| Compound | Symmetry | Theory | Remark | Vickers hardness (empirical estimate) [GPa] | Longitudinal speed of sound in a polycrystal [km/s] | Transverse speed of sound in a polycrystal [km/s] | Elastic Debye temperature [K] | expt. |
|---|---|---|---|---|---|---|---|---|
| SC16 GaAs | Pa-3 | DFT (PBE) | - | 5.945 | 4.536 | 2.691 | 316.2 | GaAs (F-43m): longitudinal speed of sound 5.24 km/s, transverse speed of sound 3.35 km/s (300 K), Debye temperature 344 K (0 K); GaAs (sphalerite, F-43m): Vickers hardness 7.5 GPa (50 g load) |
| zinc-blende GaSb | - | DFT (PBEsol) | - | 4.730 | 4.093 | 2.371 | 256.4 | microindentation hardness 4.48 GPa, longitudinal speed of sound 4.3 km/s, transverse speed of sound 2.52 km/s, Debye temperature 265 K (bulk value) |
| B3InP4 | P-43m, #215 | AM05 | doubtful | 11.61 | 7.699 | 4.502 | 604.9 | - |
| Sn3Si5 (tin silicide) | P-43m, #215 | PET-OMAD-S (machine-learned potential) | - | 4.681 | 5.052 | 2.741 | 311.5 | - |
| zinc-blende GaP | F-43m | GFN1-xTB (tight binding) | - | 5.912 | 5.708 | 3.248 | 380.6 | Knoop hardness 964 kgf/mm² (zincblende), longitudinal speed of sound 6.32 km/s (298 K), transverse speed of sound 3.75 km/s, Debye temperature 446 K (sphalerite) |
| zinc-blende InN | - | r2SCAN+D4 | - | 8.321 | 5.589 | 2.830 | 378.4 | InN (P63mc): nanoindentation hardness 8.8 GPa (295 K, nanoindentation on the basal faces); InN (wurtzite, P63mc): Debye temperature 660 K (calorimetric, calorimetry) |
| As3In4Sb | P-43m, #215 | DFT-LDA | - | 3.810 | 3.932 | 2.087 | 226.3 | - |
| InSb-I | - | rev-vdW-DF2 | - | 2.633 | 3.353 | 1.802 | 180.5 | microindentation hardness 225 kgf/mm² (zinc blende, 20 g load, PMT-3 microhardness tester), longitudinal speed of sound 3.8 km/s, transverse speed of sound 1.91 km/s (293 K), Debye temperature 203 K |
| GaIn3N4 | P-43m | DFT (PBE) | doubtful | 8.715 | 5.643 | 2.971 | 401.7 | - |
| zinc-blende BP | - | PET-OMat-S+D3(BJ) (machine-learned potential) | - | 23.47 | 10.99 | 7.148 | 1037 | microindentation hardness 32 GPa (sphalerite, 100 g load), Debye temperature 975 K (adamantine, single crystal) |
| γ-N4Sn3 | - | DFT (PBE) | doubtful | 12.26 | 5.983 | 3.423 | 468.6 | Vickers hardness 11 GPa (load 1 N) |
| diamond cubic Si | - | MACE-MPA-0 (machine-learned potential) | - | 7.425 | 8.158 | 4.641 | 561.9 | Knoop hardness 10.79 GPa (298 K), longitudinal speed of sound 9.2 km/s, transverse speed of sound 5.84 km/s (approximate), Debye temperature 640 K (diamond, 300 K) |
| Ga4P3N | P-43m | SevenNet-l3i5 (machine-learned potential) | - | 4.778 | 5.381 | 2.677 | 340.4 | - |
| Al4N3P | P-43m, #215 | r2SCAN+SOC | - | 14.55 | 9.878 | 5.686 | 807.8 | - |
| Al4PAs3 | P-43m | GFN1-xTB (tight binding) | - | 4.602 | 5.600 | 2.949 | 352.8 | - |
| Ge5Si3 | P-43m, #215 | MACE-MPA-0 (machine-learned potential) | - | 6.546 | 5.642 | 3.208 | 378.7 | - |
| AsIn4N3 | P-43m, #215 | RPBE | - | 5.420 | 4.653 | 2.447 | 300.4 | - |
| Sn4C3Ge | P-43m | DFT-LDA | - | 8.996 | 5.312 | 2.995 | 376.9 | - |
| As4B3In | P-43m, #215 | PET-MAD-S 1.6 (machine-learned potential) | - | 9.865 | 5.891 | 3.470 | 444.4 | - |
| InGa3As4 (indium gallium arsenide) | P-43m, #215 | DFT (PBE) | doubtful | 3.753 | 4.235 | 2.205 | 250.2 | - |
| AsIn4Sb3 | P-43m, #215 | PET-MAD-S 1.6 (machine-learned potential) | - | 3.093 | 3.607 | 1.910 | 197.6 | - |
| Ge5C3 | P-43m | SCAN | doubtful | 14.24 | 6.793 | 4.069 | 549.1 | - |
| diamond-cubic Ge | Fd-3m, #227 | DFT (PBE) | - | 6.733 | 4.854 | 2.971 | 339.1 | microindentation hardness 7.644 GPa, longitudinal speed of sound 5.41 km/s, transverse speed of sound 3.207 km/s (cubic, 0 K), Debye temperature 370 K (diamond structure, approximate value) |
| zinc-blende GeSn | - | SevenNet-l3i5 (machine-learned potential) | - | 2.349 | 3.707 | 1.683 | 184.0 | - |